{"formula": "CaCdO2", "sg": "R-3m", "case": "(10-14) surface, sites: 2", "xc": "the study of adsorption in the RPA (on RPBE's orbitals and r2SCAN+rVV10's structures)", "CO adsorption energy (RPA) [eV]": -0.14, "RPA site-preference energy of CO (top minus best other site) [eV]": -0.38}
{"formula": "cubic Sc2Ti2O7", "sg": "Fd-3m", "xc": "r2SCAN+rVV10", "magnetic moment per atom [μB per atom]": 0.00}
{"formula": "monoclinic BaIn2F8", "sg": "C2/m", "xc": "DD-r2SCANH with spin-orbit coupling", "computed E_g [eV]": 8.96}
{"formula": "trigonal ordered Ge0.125Si0.875O2", "sg": "P3_121", "case": "beryllium interstitial defect (Be_i)", "xc": "the study of a defect (r2SCAN, against HSE06's band edges)", "defect formation enthalpy at mid-gap E_F under the growth conditions most favourable to the defect [eV]": 2.49, "interstitial formation energy at mid-gap (elemental reference) [eV]": -0.79}
{"formula": "tetragonal Ta6MoFe", "sg": "I4/mmm", "xc": "DFT-r2SCAN", "largest local moment [μB]": 1.64, "magnetisation μ_0M [T]": 0.00, "Fermi-level spin polarization magnitude [%]": 0.00, "energy of the lowest non-ferromagnetic order relative to the ferromagnetic state [meV per magnetic atom]": -18}
{"formula": "tetragonal ordered Cd0.5Zn0.5GeSb2", "sg": "I-4", "xc": "DFT-r2SCAN", "atomic volume [Å^3/atom]": 30.0}
{"formula": "CaRh2O4", "sg": "Pnma", "case": "compare: elements", "measured": "volume 10.48 Å³/atom (diffraction)", "xc": "RPBE", "V_RPBE [Å^3/atom]": 11.44, "E_form (GGA-RPBE) [eV atom⁻¹]": -1.229}
{"formula": "monoclinic Ba4CaMgSi8B4O28", "sg": "Cm", "xc": "PBE0", "heat of formation [eV atom⁻¹]": -2.99}
{"formula": "Bi6Ti3WO18", "sg": "P1", "xc": "G0W0 with spin-orbit coupling", "computed E_g [eV]": 3.80}
{"formula": "tetragonal Li2AgSn2", "sg": "I4_1/amd", "xc": "DFT-r2SCAN", "atomic volume [Å^3/atom]": 21.0}
{"formula": "HfZr3O8", "sg": "P1", "case": "Se on Zr's site", "xc": "the study of a defect in HSE06 (on r2SCAN's structures)", "donor ionisation energy E_C − E_D calculated with HSE06 [eV]": 4.17, "HSE06 defect acceptor level above the VBM [eV]": 3.55, "HSE06 ionization energy of the deepest defect level, measured from the nearer band edge [eV]": 1.99}
{"formula": "tetragonal Ca2SbH", "sg": "P4/nmm", "xc": "r2SCAN+rVV10", "computed E_g [eV]": 0.76}
{"formula": "Sc2OsRh", "sg": "Fm-3m", "case": "(311) surface", "xc": "r2SCAN+rVV10", "vacuum work function [eV]": 3.62}
{"formula": "monoclinic Ag2ZnSiSe4", "sg": "Pc", "case": "(010)-oriented surface", "xc": "DFT-r2SCAN", "VBM depth below vacuum [eV]": 5.87}
{"formula": "orthorhombic ZnP", "sg": "Pbca", "xc": "DFT-r2SCAN", "magnetic moment per atom [μB per atom]": 0.00}
{"formula": "tetragonal Sc4Bi2O", "sg": "I4/mmm", "case": "(001)-oriented surface", "xc": "DFT-r2SCAN", "r2SCAN molecular adsorption energy of NH3 [eV]": -1.02}
{"formula": "α-titanium silicon carbide", "case": "(10-12)-oriented surface", "measured": "Ti3SiC2 (P63/mmc): work function 5.07 eV", "xc": "DFT-r2SCAN", "vacuum work function [eV]": 3.51}
{"formula": "orthorhombic BaEr2Te4", "sg": "Pnma", "xc": "r2SCAN+rVV10", "density [g/cm^3]": 6.71, "energy relative to competing phases [meV atom⁻¹]": -42}
{"formula": "hexagonal ScPtP", "sg": "P-6m2", "case": "(10-12)-oriented surface", "xc": "DFT-r2SCAN", "γ_surf [J/m2]": 1.33}
{"formula": "trigonal TiNbFe4", "sg": "P-3m1", "xc": "DFT-r2SCAN", "B_0 [GPa]": 154}
{"formula": "tetragonal Cu4Ge", "sg": "I4/m", "xc": "DFT-r2SCAN", "shear modulus G [GPa]": 51, "E [GPa]": 137}
{"formula": "RaSrTi2O6", "sg": "P4/mmm", "xc": "HSE06 with spin-orbit coupling where it matters, at 300 K", "density of states effective mass for electrons m_de with the HSE06 hybrid functional [mₑ]": 1.84}
{"formula": "cubic ordered Cd0.25Zn0.75Se", "sg": "P-43m", "case": "oxygen interstitial defect (O_i)", "xc": "r2SCAN, against HSE06's band edges", "donor energy level below the bottom of the conduction band [eV]": 1.86, "acceptor ionization energy [eV]": 1.46, "ionization energy of the deepest defect level, measured from the nearer band edge [eV]": 0.64}
{"formula": "HfPtZn2", "sg": "Cmcm", "xc": "DFT-r2SCAN", "B_0 [GPa]": 144}
{"formula": "tetragonal ZrZnGe2", "sg": "P4/mmm", "xc": "DFT-r2SCAN", "density [g/cm^3]": 7.25, "energy relative to competing phases [meV atom⁻¹]": 189, "atomisation energy per atom [eV atom⁻¹]": 4.01, "DOS(E_F) [per eV per atom]": 0.44}
{"formula": "MgAg3Al", "sg": "P21/c", "xc": "DFT-r2SCAN", "shear modulus G [GPa]": 27, "E [GPa]": 74}
{"formula": "Zn5In2S8", "sg": "I-4m2", "case": "In on Zn's site", "xc": "r2SCAN, against HSE06's band edges", "donor energy level below the bottom of the conduction band [eV]": 0.08, "ionization energy of the deepest defect level, measured from the nearer band edge [eV]": 0.08}
{"formula": "rhombohedral NdRhCl", "sg": "R-3m", "xc": "vdW-DF3-opt2", "heat of formation [eV atom⁻¹]": -1.44}
{"formula": "orthorhombic Mo3NiB3", "sg": "Cmcm", "xc": "DFT-r2SCAN", "density [g/cm^3]": 8.77, "energy relative to competing phases [meV atom⁻¹]": -3, "atomisation energy per atom [eV atom⁻¹]": 6.23, "DOS(E_F) [per eV per atom]": 0.35}
{"formula": "cubic Fe7Ni", "sg": "Im-3m", "xc": "DFT-r2SCAN", "density [g/cm^3]": 8.04, "energy relative to competing phases [meV atom⁻¹]": 2, "atomisation energy per atom [eV atom⁻¹]": 4.71, "DOS(E_F) [per eV per atom]": 0.30}
{"formula": "Zr2CN", "sg": "R-3m", "case": "dilute Bi solute", "xc": "DFT-PBEsol", "solution energy of Bi on the Zr site [eV]": 4.78, "heat of solution of bismuth on the zirconium sublattice at the solubility limit [eV]": 4.78, "misfit volume of substitutional bismuth on the zirconium sublattice [Å^3]": 8.1}
{"formula": "orthorhombic Tm3Al4", "sg": "Immm", "xc": "DFT-r2SCAN", "remark": "4f levels left out", "computed E_g [eV]": 0.00}